Simulation summary

| Compound | Space group | Case | Theory | Remark | Result | expt. |
|---|---|---|---|---|---|---|
| gallane | #71 | - | HSE06+D3(BJ) | - | density of states N(E) averaged over approximately EF ± 0.2 eV 0.056 states/eV per atom | - |
| Sn2WMoS8 | #156 | - | rVV10 | - | min. optical phonon freq. at Γ (imag. as negative) -42.83 cm⁻¹ | - |
| SrCu2Te2 | #139 | uniaxial strain ∥ [100]: +2.4%, transverse dimensions constant | HSE12s+SOC | without LO-TO splitting | maximum zone-center phonon frequency (no LO-TO splitting) 133 cm⁻¹ | - |
| RbCsSc2S4 | P-6m2 | - | DFT-PBEsol | - | V/N 24.1 Å3/atom | - |
| Rb2SeF4Br2 | I4/mmm | - | DFT-r2SCAN | - | unit-cell edge length a 7.190 Å; c-axis length 9.042 Å; crystal density 3.451 g/cm3; average nearest-neighbour interatomic distance 2.280 Å | - |
| Al2GaPO7 | #8 | - | SevenNet-0 (machine-learned potential) | - | bulk modulus K 157 GPa | - |
| Cs2NbO3F | I4mm | - | SevenNet-0 (machine-learned potential) | - | formation enthalpy -2.46 eV/atom | - |
| Hg6S5Se | #157 | - | Stillinger-Weber (force field) | - | V/N 25.6 Å3/atom | - |
| KSrP | F-43m | - | vdW-DF2 | - | bulk modulus K 26 GPa | - |
| NaNbO2 | #160 | - | DFT-PBEsol | - | electron band mass 0.97 m_0 | - |
| Li6YLuAs4 | #12 | +3% (100) biaxial strain | PET-OMat-S (machine-learned potential) | - | V/N 18.1 Å3/atom | - |
| CoNi2Ag | R-3m | - | r2SCAN-L | - | magnetization M 0.74 μ_B/atom | - |
| AlInGaBSb2As2 | Pm | - | LAK | doubtful: it includes the strain energy of another functional's geometry | formation enthalpy -0.07 eV/atom | - |
| MgNiO2 | #47 | - | rigid-ion Morse (force field) | - | V/N 9.4 Å3/atom | - |
| aluminum selenide | #166 | - | rev-vdW-DF2 | - | V/N 21.7 Å3/atom | Al2Se3 (Cc): volume = 24.63 Å³/atom (diffraction) |
| Sc2AlN3 | #10 | - | optPBE-vdW | - | electron band mass 0.25 m_0 | - |